DFT results

hexagonal ordered Mg0.7Zn0.3O (P-6m2) by HSE06 → enthalpy of formation -2.4 eV atom⁻¹
monoclinic C11Cd8V16 (P2/m) by r2SCAN → enthalpy of formation -0.5 eV atom⁻¹
rhombohedral As3InO9 (R-3m) by r2SCAN+rVV10 → enthalpy of formation -1.5 eV atom⁻¹
Ga2SiSe5 (C2221) by r2SCAN+rVV10 → enthalpy of formation -0.6 eV atom⁻¹
cubic Cu6Ga4LaO24Rh4Y (Fd-3) by r2SCAN → enthalpy of formation -1.5 eV atom⁻¹
monoclinic C5Sc2Ta3 (C2/m) by r2SCAN → enthalpy of formation -0.8 eV atom⁻¹
MnP-type vanadium monosulfide, without spin polarization by r2SCAN → enthalpy of formation -1.0 eV atom⁻¹; vs observed: VS (B8, P63/mmc): formation enthalpy -188 kJ/mol (298 K)
rhombohedral Cu3KNa2P2 (R-3m) by r2SCAN → enthalpy of formation -0.4 eV atom⁻¹
Hf4Ge2N3 (P-3m1) by r2SCAN → enthalpy of formation -1.2 eV atom⁻¹
NiAs-type PtSb (P63/mmc) by r2SCAN-L → enthalpy of formation -0.4 eV atom⁻¹; vs observed: formation enthalpy -105 kJ/mol, or -0.545 eV/atom (298.15 K, direct synthesis calorimetry)
trigonal CuNaTe2Zn (P3m1) by SCAN → enthalpy of formation -0.5 eV atom⁻¹
tetragonal Ba2NaS4SiSr2 (I-4) by r2SCAN → enthalpy of formation -1.9 eV atom⁻¹
triclinic BiCuO40Pb6Ti16 (P1) by r2SCANh → enthalpy of formation -2.8 eV atom⁻¹
tetragonal Al4CaLi2Te8 (P-4) by r2SCAN → enthalpy of formation -0.8 eV atom⁻¹
orthorhombic Co3Th (Cmcm) by r2SCAN → enthalpy of formation 0.0 eV atom⁻¹
KCa23BiZr3O32 (Amm2) by r2SCAN0 → enthalpy of formation -3.1 eV atom⁻¹
WCoP (Pnma) by r2SCAN → enthalpy of formation -0.4 eV atom⁻¹
orthorhombic Nb3OSnTi5 (C2221) by PBEsol → enthalpy of formation -0.6 eV atom⁻¹
orthorhombic La2O5Zn2 (Pnma) by r2SCAN+U → enthalpy of formation -2.8 eV atom⁻¹
monoclinic AuBr28C15Hf30SnTe (Cm) by r2SCAN → enthalpy of formation -1.3 eV atom⁻¹
tetragonal CsNb4O13Sr3 (P4/mmm) by r2SCAN → enthalpy of formation -3.1 eV atom⁻¹
BaNi2AsP (I4mm) by r2SCAN → enthalpy of formation -0.8 eV atom⁻¹
tetragonal thulium pyrogermanate by r2SCAN → enthalpy of formation -2.9 eV atom⁻¹
tetragonal Ca3Os4Si4 (I4/mmm) by r2SCAN → enthalpy of formation -0.6 eV atom⁻¹
MgSi(BO3)2 (R-3) by r2SCAN → enthalpy of formation -2.8 eV atom⁻¹
triclinic Ca7La16LiO48Sn8 (P-1) by HSE06 → enthalpy of formation -2.8 eV atom⁻¹
trigonal C8CuTa15 (P3m1), without spin polarization by r2SCAN → enthalpy of formation -0.6 eV atom⁻¹
spinel magnesium gallate (Fd-3m) by r2SCAN → enthalpy of formation -2.4 eV atom⁻¹
orthorhombic cesium telluride (Pnma) by HSEsol → enthalpy of formation -1.1 eV atom⁻¹; vs observed: formation enthalpy -363 kJ/mol (at 298.15 K, by solution calorimetry)
cubic AcB6 (Pm-3m) by revTPSS → enthalpy of formation -0.6 eV atom⁻¹
orthorhombic AgS3ThTl (Cmcm) by r2SCAN → enthalpy of formation -1.3 eV atom⁻¹
rhombohedral RhSe3Si (R-3) by r2SCAN+rVV10 → enthalpy of formation -0.5 eV atom⁻¹